With rMGGAC, we obtain for MgY3N (Pm-3m) (-3% biaxial strain in the (001) plane) (remark: doubtful: the average over energy may be far from the value at the Fermi level itself, and can even change the other way) a mean density of states in a window of roughly ±0.2 eV centred on EF of 0.735 states/eV per atom.

Calculations on CrB-type SrSi with LDA (remark: doubtful) yield an average band velocity magnitude at EF of 3.712 10⁵ m/s.

With PBEsol, we obtain for potassium barium scandium oxide (KBaSc2O6) (P4/mmm, no. 123) a Debye temperature from elastic wave velocities of 432.2 K.

With PBEsol, we obtain for In3Ga2P2Sb3 (R3m) (+1% uniaxial strain along [0001]) a calculated band gap Eg of 0.00 eV.

With B3LYP, we obtain for Cd3Be3S2Se4 (P3m1, no. 156) a calculated band gap Eg of 2.35 eV.

With PBEsol, we obtain for beryllium mercury sulfide (BeHg4S5) (I-4, no. 82) a polycrystalline shear modulus in the Voigt-Reuss-Hill approximation of 21.58 GPa, a Young's modulus (Voigt–Reuss–Hill average) of 58.40 GPa, a C11 of 88.34 GPa, a C12 of 50.67 GPa and a C13 of 58.04 GPa.

Calculations on AlB2-type MnB2 (-0.75% uniaxial strain along [1-100]) with LDA yield a mean density of states in a window of roughly ±0.4 eV centred on EF of 0.311 states/eV per atom and a maximum local spin moment of 2.162 Bohr magnetons. In the lab, unstrained MnB2 (P6/mmm) shows an ordered moment of 2.6 μB (powder, for Mn, neutron diffraction).

With r²SCAN, we obtain for zirconium ruthenium silicide (ZrRu6Si4) (P-6m2, no. 187) a density of 8.651 g/cc, a mean distance to the closest neighbouring atom of 2.446 Å, an a-axis length of 6.911 Å, a length of lattice vector c of 3.759 Å and an average Ru-site bond length (first coordination sphere) of 2.585 Å.

With optB86b-vdW, we obtain for lanthanum indium mercury silicide (LaIn2HgSi) (I4mm, no. 107) (remark: doubtful: it includes the strain energy of another functional's geometry) a ΔHf of -0.26 eV per atom.

Calculations on LaCu2Al3 intermetallic (P6/mmm, no. 191) with AM05 yield a ΔHf of -0.42 eV per atom.

Calculations on strontium calcium thallium arsenide (SrCa2Tl2As4) (C2/m, no. 12) with PET-OMat-S (machine-learned potential) yield a V/N of 30.8 A^3/atom.

With MS1, we obtain for NaLi2Se2S7 (Imm2, no. 44) a mean density of states in a window of roughly ±0.4 eV centred on EF of 0.184 states/eV per atom.